Simulation summary

Task: estimate the r²SCAN result for Zn incorporated on the Pt sublattice in fluorite-type Sn₂Pt (1-in-8 replacement).
Answer: lattice constant a 6.505 Å, mean distance from the doped site to its 8 nearest neighbours 2.838 Å and change in volume per atom 1.139 %

Q: What does r²SCAN give for neutral interstitial Y in Pt₂RhY [P4/mmm] (periodic cell with 32 atoms)?
A: The largest shift of a host atom is 0.692 Å.

Measurements on AlFe (Pm-3m) find an ordered moment of 0 μB (for Fe).
Task: estimate the HSE result for CsCl-type AlFe.
Answer: density of states within about 0.4 eV of the Fermi level 0.751 states/eV per atom, spin polarisation near the Fermi level -83.31 % and largest spin moment on one atom 0.984 μB

Task: estimate the r²SCAN result for Cd incorporated on the Cu sublattice in rhombohedral beta-CuCNS (25% Cd substitution).
Answer: lattice constant a 4.025 Å, lattice constant c 16.58 Å, mean distance from the doped site to its nearest neighbour 2.302 Å and change in volume per atom 14.32 %

Task: estimate the GGA-PBEsol result for the Zr₂N₂O(0 1 0) surface [C2/m] (6.4-Å-thick slab).
Answer: electron affinity 3.25 eV

When bulk Si (diamond, Fd-3m) is measured, the smallest direct gap is 3.4 eV (approximate).
Q: What does HISS give for the (311) surface of diamond cubic Si [Fd-3m] (9.8 Å film, hydrogen-capped)?
A: The calculated smallest direct gap is 2.515 eV.

Q: What does TASK give for Zn₈Sc₃Y [P3m1]?
A: The density of states within about 0.4 eV of the Fermi level is 0.569 states/eV per atom.

Task: estimate the GGA-PBEsol result for Cd incorporated on the Al sublattice in L10 AlMn (1-in-16 replacement) (remark: doubtful: it relaxed to a cell whose proportions differ from the given one's by over 8%).
Answer: density of states within about 0.4 eV of the Fermi level 0.596 states/eV per atom, spin polarisation near the Fermi level -40.43 %, net spin moment of the cell 36.76 μB and largest spin moment on one atom 2.356 μB

Task: estimate the BEEF-vdW result for P incorporated on the Se sublattice in YSeF [Pnma] (1-in-8 replacement).
Answer: net spin moment of the cell 1.001 μB and largest spin moment on one atom 0.314 μB

Task: estimate the LDA result for the CuAuBa₂(11-20) surface [R3m] (11.4-Å-thick slab).
Answer: calculated band gap 0.00 eV

Q: What does HSE12s give for Sr2RhZn [R3m]?
A: The calculated band gap is 0.00 eV.

Task: estimate the r²SCAN+SOC result for the IrCuLaGe₂(1 0 0) surface [I-4m2] (4.2-Å-thick slab).
Answer: surface energy 1.13 J/m²